First-principles data

YGaSe3 in P3m1 was studied in HSE06+D3(BJ), where its theoretical band-gap energy equals 1.07 eV. Within hybrid DFT (HSE06), ordered Sn$_{0.75}$Ge$_{0.25}$S in No. 6 is found to have a theoretical band-gap energy of 1.14 eV. In the lab, Sn0.75Ge0.25S (Pnma) shows a band gap of 1.27 eV (nanostructure, diffuse reflectance). Within HSE12s, ScAlIn in F-43m is found to have a theoretical band-gap energy of 0.00 eV. Within hybrid DFT (HSE06), Sr$_2$Ta$_2$O$_7$ (strontium pyrotantalate) in No. 63 (applied [100]–[001] shear of +2.25%) is found to have a theoretical band-gap energy of 4.41 eV. Experimentally, unstrained Sr2Ta2O7 (Cmcm) has a band gap of 4.6 eV. Within GW (G0W0 from HSE06), Ca3 O8 Zn5 in No. 156 is found to have a theoretical band-gap energy of 3.23 eV. Within DFT (r2SCAN), CaYIr2Ga in Imm2 (+4.5% shear strain between [001] and [100]) is found to have a theoretical band-gap energy of 0.00 eV. Within optB88-vdW, RbNaMgCl4 in I4mm is found to have a theoretical band-gap energy of 4.45 eV. Co1 Mn7 in No. 225 was studied in TM, where its theoretical band-gap energy equals 0.00 eV. Within hybrid DFT (HSE06), ordered Sn$_{0.125}$Si$_{0.375}$Ge$_{0.5}$ in No. 6 is found to have a theoretical band-gap energy of 0.86 eV. Ga1 O3 Sc1 in No. 54 was studied in mBJ, where its theoretical band-gap energy equals 5.47 eV. Within HISS, As2 La6 P1 Sb3 in No. 12 is found to have a theoretical band-gap energy of 0.00 eV. LuOF in P21/c was studied in DFT (PBEsol), where its theoretical band-gap energy equals 4.60 eV. L12 TiIr3 in Pm-3m (-1% biaxial strain in the (111) plane) was studied in WC, where its theoretical band-gap energy equals 0.00 eV. Within optB86b-vdW, BaNi2Si2 in C2/m is found to have a theoretical band-gap energy of 0.00 eV. Ge1 Pb1 in No. 186 was studied in DFT (r2SCAN), where its theoretical band-gap energy equals 0.00 eV. Within hybrid DFT (HSE06), Al1 Ga2 P3 in No. 36 is found to have a theoretical band-gap energy of 2.31 eV. Within DFT (r2SCAN), HfZrSc2Ga4Sb4 in I4mm is found to have a theoretical band-gap energy of 0.00 eV. Within hybrid DFT (HSE06), As2 Ga3 P1 in No. 44 is found to have a theoretical band-gap energy of 1.82 eV. As1 Cu6 N1 in No. 225 was studied in hybrid DFT (HSE06), where its theoretical band-gap energy equals 1.70 eV. Within hybrid DFT (HSE06), Ag4 In3 La2 Zn1 in No. 38 (applied [100]–[010] shear of +2.25%) is found to have a theoretical band-gap energy of 0.00 eV. Ir1 Mo2 Zn1 in No. 123 (in the Fe$_2$IrZn lattice) was studied in hybrid DFT (HSE06), where its theoretical band-gap energy equals 0.00 eV. Within DFT (PBEsol), ordered NbNiGe$_{0.5}$Si$_{0.5}$ in No. 99 is found to have a theoretical band-gap energy of 0.00 eV. Within MS0, Rb3TeO3F3 in R3 (on the lattice of Cs3TeO3F3) is found to have a theoretical band-gap energy of 2.95 eV. Within hybrid DFT (HSE06), ordered In$_{0.25}$Al$_{0.75}$P$_{0.5}$As$_{0.5}$ in No. 160 (-1% equibiaxial strain in (0001)) is found to have a theoretical band-gap energy of 1.89 eV.